DFT results

ordered HgS0.5Te0.5 in Pmn21, no. 31, at 1.5 GPa
functional: DFT-LDA
remark: without LO-TO splitting
top optical phonon: 274 cm⁻¹

Ca3PIBr2 in P4/mmm
functional: r²SCAN
remark: without LO-TO splitting
top optical phonon: 237 cm⁻¹

Si3Se4 in Pbam, no. 55, +1.6% uniaxial strain along [010]
functional: vdW-DF3-opt1
remark: without LO-TO splitting
top optical phonon: 372 cm⁻¹

V2TaSn in Cmcm, no. 63
functional: r²SCAN
remark: without LO-TO splitting
top optical phonon: 285 cm⁻¹

CuInSe2 in Pm, no. 6, at 0.5 GPa
functional: rVV10
remark: without LO-TO splitting
top optical phonon: 208 cm⁻¹
measured: CuInSe2 (I-42d) at ambient pressure: highest zone-centre phonon = 212 cm⁻¹ (unpolarised far-infrared reflectivity)

Zr4Si2CN in P-3m1, no. 164, -0.75% biaxial strain in the (0001) plane
functional: GGA-PBEsol
remark: without LO-TO splitting
top optical phonon: 585 cm⁻¹

SnP in C2/m, no. 12
functional: r2SCAN+rVV10
remark: without LO-TO splitting
top optical phonon: 320 cm⁻¹

SrIrGe2 in R-3m, no. 166
functional: PET-OMAD-S (machine-learned potential)
remark: without LO-TO splitting
top optical phonon: 198 cm⁻¹

Pt7Cu in Fm-3m, no. 225
functional: GGA-PBEsol
remark: without LO-TO splitting
top optical phonon: 212 cm⁻¹

Ga3AlAsSb3 in Cm, no. 8
functional: r²SCAN
remark: without LO-TO splitting
top optical phonon: 331 cm⁻¹

Si3N in P6322, no. 182
functional: MACE-MPA-0 (machine-learned potential)
remark: without LO-TO splitting
top optical phonon: 331 cm⁻¹

VWTaO6 in P42nm, no. 102
functional: PET-OMat-S (machine-learned potential)
remark: not the ground state; without LO-TO splitting
top optical phonon: 955 cm⁻¹

ordered PbS0.5Se0.5 in C2/m, no. 12
functional: PET-OMAD-S (machine-learned potential)
remark: without LO-TO splitting
top optical phonon: 194 cm⁻¹

Ca3SeTe2 in Immm, no. 71
functional: rev-vdW-DF2
remark: without LO-TO splitting
top optical phonon: 200 cm⁻¹

Ti4Ta4SiGe3 in Amm2, +2.4% biaxial strain in the (100) plane, other dimensions held
functional: r²SCAN
remark: without LO-TO splitting
top optical phonon: 334 cm⁻¹

InGaV2O8 in C2/m, no. 12
functional: GGA-PBEsol
remark: without LO-TO splitting
top optical phonon: 939 cm⁻¹

ordered Ir3Si0.5Ge0.5 in I-42m, no. 121
functional: GGA-PBEsol
remark: without LO-TO splitting
top optical phonon: 418 cm⁻¹

Cd4ZnSe2Te3 in R3m, no. 160, on the lattice of Hg4ZnSe2Te3
functional: PET-OMat-S (machine-learned potential)
remark: without LO-TO splitting
top optical phonon: 179 cm⁻¹

TaNbMo4 in P-3m1
functional: GGA-PBEsol
remark: without LO-TO splitting
top optical phonon: 258 cm⁻¹

AuAsTe4 in C2/m, no. 12, +1.5% uniaxial strain along [100], other dimensions held
functional: MACE-MPA-0 (machine-learned potential)
remark: without LO-TO splitting
top optical phonon: 138 cm⁻¹

2H-MoTe2 in P63/mmc, +1.2% shear strain between [11-20] and [0001]
functional: r2SCAN+rVV10
remark: without LO-TO splitting
top optical phonon: 293 cm⁻¹
measured: unstrained MoTe2 (P63/mmc): highest zone-centre phonon = 290 cm⁻¹ (micro-Raman)

Ca2LaTaO6 in C2/m, no. 12, +1.12% shear strain between [100] and [010]
functional: r²SCAN
remark: without LO-TO splitting
top optical phonon: 774 cm⁻¹

Mn2N in P63/mmc, no. 194
functional: DFT-LDA
remark: without LO-TO splitting
top optical phonon: 632 cm⁻¹

Hf2WAu in P4/mmm, no. 123
functional: HSE12s
remark: without LO-TO splitting
top optical phonon: 171 cm⁻¹

AlSbSe3 in C2/m
functional: r2SCAN+D3(BJ)
remark: without LO-TO splitting
top optical phonon: 383 cm⁻¹

LaBi2O4Br in P4/mmm, no. 123, +1.6% uniaxial strain along [100], other dimensions held
functional: GGA-PBEsol
remark: without LO-TO splitting
top optical phonon: 491 cm⁻¹

La2SeF2Cl2 in R-3m, no. 166, +2.4% uniaxial strain along [1-100]
functional: HSE06+D3(BJ)
remark: without LO-TO splitting
top optical phonon: 327 cm⁻¹

2H-NbS2 in P63/mmc, no. 194, -1.2% biaxial strain in the (0001) plane
functional: BEEF-vdW
remark: without LO-TO splitting
top optical phonon: 397 cm⁻¹
measured: unstrained NbS2 (3-layer polytype, R3m): highest zone-centre phonon = 450 cm⁻¹ (Raman spectroscopy)

ZrRhPtAu in Pmmm, no. 47
functional: PET-MAD-S 1.6 (machine-learned potential)
remark: without LO-TO splitting
top optical phonon: 186 cm⁻¹

ZrVSb in I4/mmm, no. 139
functional: HSE12s
remark: without LO-TO splitting
top optical phonon: 299 cm⁻¹

LuRhH6 in R-3m, no. 166, on the lattice of LaRhH6
functional: SevenNet-0 (machine-learned potential)
remark: without LO-TO splitting
top optical phonon: 1820 cm⁻¹

Ta2NbMo5 in C2/m, no. 12
functional: MACE-MPA-0 (machine-learned potential)
remark: without LO-TO splitting
top optical phonon: 238 cm⁻¹